DFT results

Q: What does r2SCAN give for Zr2MoSi2 [P4/mbm]?
A: The ΔE_f is -0.8 eV atom⁻¹.

Q: What does r2SCAN give for La3CuO6 [P2/m]?
A: The length of lattice vector a is 3.977 Å, the b-axis length is 5.607 Å, the c-axis lattice parameter is 6.847 Å, the D_calc is 6.449 g/cm³, the avg. NN distance r_NN is 2.103 Å and the lattice parameter β (conventional cell) is 103.7 degrees.

Q: What does r2SCAN give for Ba3Au2Zn2P4 [P-3m1] (P = 2 GPa)?
A: The relative volume change is -2.871 %.

Task: estimate the r²SCAN0 result for polar orthorhombic zirconia.
Answer: calculated lowest direct band-gap energy E_dir 6.831 eV
In the lab, ZrO2 (monoclinic, P21/c) shows a smallest direct gap of 5.3 eV (electron energy loss spectroscopy).

Task: estimate the rVV10 result for Cu2Te [Cmcm].
Answer: compression modulus 29 GPa

Q: What does r2SCAN give for ScCuO3 [Pbcm] (remark: doubtful)?
A: The effective mass of electrons is 3.41 m_e.

Q: What does SevenNet-l3i5 (machine-learned potential) give for Ce2CuO4 [I4/mmm] (remark: without LO-TO splitting)?
A: The maximum zone-center phonon frequency (no LO-TO splitting) is 466 cm⁻¹.

Q: What does HSE06 give for In2SnAs [P63/mmc]?
A: The volume is 26 Å³ per atom.

Task: estimate the r2SCAN result for Sr3TiFe2O9 [P4/mmm] (-1.6% uniaxial strain along [110]).
Answer: volume 11 Å³ per atom

Task: estimate the GFN1-xTB (tight binding) result for BeCu2I4 [I-42m].
Answer: volume 30 Å³ per atom

Task: estimate the PBEsol result for Ni9ZnAs2 [P4/mmm].
Answer: ΔE_f -0.2 eV atom⁻¹

Q: What does r2SCAN give for GaAlBSb3 [Cm]?
A: The volume is 25 Å³ per atom.

Q: What does LDA give for CrVMoN3 [P3m1]?
A: The mean density of states in a window of roughly ±0.2 eV centred on E_F is 0.608 states/eV per atom, the spin polarization near the Fermi level is -1.70 % and the largest local spin magnetic moment μ_spin is 1.566 μB.

Q: What does PBEsol give for Ni4CuSn2Sb [I4/mmm]?
A: The frequency of the lowest Γ-point optical mode (negative values denote imaginary frequencies) is -107.8 cm⁻¹.

Q: What does SevenNet-0 (machine-learned potential) give for Mg2Zn2S3Se [C2/m]?
A: The volume is 18 Å³ per atom.

Task: estimate the SevenNet-l3i5 (machine-learned potential) result for HfZr2TiN2 [Pm].
Answer: ΔE_f -1.3 eV atom⁻¹

Task: estimate the PBEsol result for a 2D slab of titanium trichloride (uniaxially strained by +1% along a shortest lattice vector).
Answer: calculated bandgap 0.2 eV

Q: What does r2SCAN give for MnNi [Cmmm]?
A: The calculated bandgap is 0.0 eV.
When MnNi (L1_0, P4/mmm) is measured, the band gap is 0 eV (a metal, no gap).

Task: estimate the DSH result for SnO [Pca21].
Answer: threshold energy for strong absorption (10 per micrometer) 3.554 eV, reflectance R at λ = 589 nm 19.52 %, refractive index at 589 nm 2.583, optical constant k at λ = 589 nm 0.000, refractive index at 193 nm 1.718 and optical constant k at λ = 193 nm 1.327
In experiments on SnO (P4/nmm), the refractive index is 2.78 (at 589 nm).

Task: estimate the PBEsol result for CrNbF6 [P4/mmm] (ISPIN = 1).
Answer: mean density of states in a window of roughly ±0.2 eV centred on E_F 1.214 states/eV per atom and energy referenced to the state obtained from a ferromagnetic (FM) initial guess 1672 meV per Cr atom

Q: What does SevenNet-l3i5 (machine-learned potential) give for CaTiSeO6 [P312] (at the lattice parameters of CaGeSeO6)?
A: The elastic modulus C44 is 37.22 GPa, the isotropic Poisson ratio (VRH) is 0.323, the v_L (polycrystal) is 6.638 km s⁻¹, the transverse wave speed c_T in a polycrystalline solid is 3.394 km s⁻¹ and the Debye temperature (elastic) is 492.2 K.

Task: estimate the PET-OMat-S (machine-learned potential) result for Pd2AuCuSn4 [P-3m1] (remark: without LO-TO splitting).
Answer: maximum zone-center phonon frequency (no LO-TO splitting) 209 cm⁻¹

Task: estimate the r2SCAN result for KAuS2O8 [P-1].
Answer: calculated lowest direct band-gap energy E_dir 2.266 eV

Task: estimate the PBEsol result for V5Ru4Co [P4/mmm] (-2.25% biaxial strain in the (001) plane).
Answer: magnetization M 0.2 μ_B/atom